Calculated properties

Cd2Sn2STe3 (space group P4/mmm)
functional: PBEsol
cell volume per atom: 27.0 Å3/atom

C$_{16}$H$_4$F$_{10}$N$_4$ (space group P$\bar{1}$)
functional: MACE-MPA-0+D3(BJ) (machine-learned potential)
cell volume per atom: 10.7 Å3/atom
expt.: volume = 10.82 Å³/atom (100 K, diffraction)

Al$_5$Ni$_3$PtIr (space group P4mm), under biaxial strain of +2.4% in the (001) plane
functional: r2SCAN
cell volume per atom: 12.8 Å3/atom

CdAsP (space group C2)
functional: PET-OMat-S (machine-learned potential)
cell volume per atom: 24.8 Å3/atom

ZrCs$_2$I$_3$Cl$_3$ (space group Fmm2)
functional: PBEsol
cell volume per atom: 37.9 Å3/atom

Hf$_6$N$_6$TeS$_2$ (space group P$\bar{3}$1m)
functional: r2SCAN
cell volume per atom: 15.0 Å3/atom

CSe$_2$ (space group P4$_2$/mnm)
functional: HSE06+D3
cell volume per atom: 35.7 Å3/atom

cubic HfO2 (space group Fm-3m)
functional: PBEsol
cell volume per atom: 10.7 Å3/atom
expt.: volume = 11.15 Å³/atom (diffraction)

Fe3Ni2 (space group P4/mmm)
functional: EAM (force field)
cell volume per atom: 10.6 Å3/atom

ZrTiSe4 (space group P2/m), -2% uniaxial strain along [010]
functional: LDA
cell volume per atom: 21.3 Å3/atom
expt.: unstrained ZrTiSe4 (P2/m): volume = 23.13 Å³/atom (diffraction)

PdGeS$_2$Se (space group C2/m), under biaxial strain of +1.5% in the (010) plane
functional: rev-vdW-DF2
cell volume per atom: 23.1 Å3/atom

Al$_2$NiCo$_2$Ru (space group P3m1), under an applied pressure of 5 GPa
functional: LDA
remark: doubtful
cell volume per atom: 11.1 Å3/atom

GeAs$_4$STe$_6$ (space group P$\bar{3}$m1)
functional: rev-vdW-DF2
cell volume per atom: 26.8 Å3/atom

SrCu2GeS4 (space group P3221), +4.5% uniaxial strain along [11-20]
functional: PBEsol
cell volume per atom: 20.5 Å3/atom
expt.: unstrained SrCu2GeS4 (P32): volume = 20.81 Å³/atom (diffraction)

Al2AgCuTe4 (space group P1)
functional: r2SCAN
cell volume per atom: 29.2 Å3/atom

RhRbCs$_2$O$_6$ (space group Fm$\bar{3}$m)
functional: LDA
cell volume per atom: 17.6 Å3/atom